Computed values

1. PbZnTe2, sheet, +1% biaxial strain in its plane: PBE0@PBE computed smallest direct gap 2.376 eV
2. ordered Zr0.5Ti0.5Se2, sheet, in-plane εxx = εyy = +1%: PBEsol energy relative to the unstrained cell 1.865 meV/atom, mean in-plane stress, positive in tension 0.796 N/m
3. wurtzite MgO, sheared by +1.5% between the [11-20] and [1-100] axes: PBEsol energy relative to the unstrained cell 0.434 meV/atom, shear stress 0.678 GPa
4. AlZr4HfN6 in Pm, monoclinic: MACE-MPA-0 (machine-learned potential) lowest optical phonon at the zone centre (negative if imaginary) 98.79 cm⁻¹
5. SnRh in P213, cubic, +0.5% strain applied along the [110] axis: r²SCAN density 10.70 g/cm³, mean distance to the nearest neighbour 2.696 Å, shortest distance from Rh to its first shell of neighbours 2.694 Å, longest distance from Rh to its first shell of neighbours 3.188 Å, mean transverse strain -0.162 %
6. L10 NiPd in P4/mmm, +1.2% shear strain between [100] and [001]: PET-OMat-S (machine-learned potential) energy relative to the unstrained cell 0.615 meV/atom, shear stress 1.237 GPa
7. SbTe4 in P4/mcc, tetragonal, (001) in-plane biaxial strain of +2.4%: rev-vdW-DF2 volume 34.4 Å³ per atom
8. SnZr2HfO8 in Pmm2, orthorhombic: PBEsol energy of formation -3.09 eV per atom
9. VTiSi4 in Amm2, orthorhombic, +3% uniaxial deformation along [001], cell otherwise fixed: PBE mean distance to the nearest neighbour 2.496 Å, shortest distance from Si to its first shell of neighbours 2.409 Å, longest distance from Si to its first shell of neighbours 3.112 Å
10. CuPt-ordered InGaP2 in R3m, +1% biaxial strain in the (0001) plane: PBE energy relative to the unstrained cell 1.953 meV/atom, mean in-plane stress, positive in tension 1.379 GPa
11. GeSSe in Cc, monoclinic: HSE06+D3(BJ) computed band gap 2.81 eV
12. NaSH in R3m, rhombohedral: PBEsol+D3(BJ) volume 15.5 Å³ per atom
13. TiSrN2 in P4/nmm, tetragonal, P = 5 GPa: PBEsol (remark: doubtful) static permittivity 28.8
14. ordered W0.5Mo0.5Te2 in Pmmn, orthorhombic: rVV10 shear modulus (Hill average) 27.66 GPa, Young's modulus (Hill average) 67.55 GPa, Poisson's ratio (Hill average) 0.221
15. MoWS3Se in P3m1, trigonal: r²SCAN (remark: doubtful: it includes the strain energy of another functional's geometry) energy of formation -0.89 eV per atom
16. ZrSiO4 in P-4m2, tetragonal: PBE energy of formation -2.54 eV per atom [observed: ZrSiO4 (phase not stated): formation enthalpy = -484 kcal/mol (298 K)]
17. GeC in Pmma, orthorhombic: rev-vdW-DF2 volume 12.7 Å³ per atom
18. MnInF4 in P-43m, cubic: PBEsol (remark: not the ground state) energy of formation -2.01 eV per atom
19. SrO2 in I4/mmm, tetragonal: LDA volume 13.1 Å³ per atom [observed: volume = 13.76 Å³/atom (diffraction)]
20. ZrTe2 in Fd-3m, cubic: PBEsol energy of formation -0.85 eV per atom [observed: ZrTe2 (P-3m1): formation enthalpy = -294.1 kJ/mol, or -1.016 eV/atom (powder, 298.15 K, fluorine combustion calorimetry)]
21. SnMgN2 in P3m1, trigonal, at the lattice parameters of MgGeN2: PBE mean distance to the nearest neighbour 1.971 Å, mean distance from the Sn site to its first shell of neighbours 1.953 Å
22. ScAlN2 in R-3m: PET-MAD-S 1.6 (machine-learned potential) energy of formation -1.80 eV per atom
23. Co2CdO4 in Pmmn, orthorhombic: r2SCAN+rVV10 volume 10.4 Å³ per atom
24. B2 RuAl in Pm-3m: PBE volume 13.5 Å³ per atom [observed: volume = 13.39 Å³/atom (diffraction)]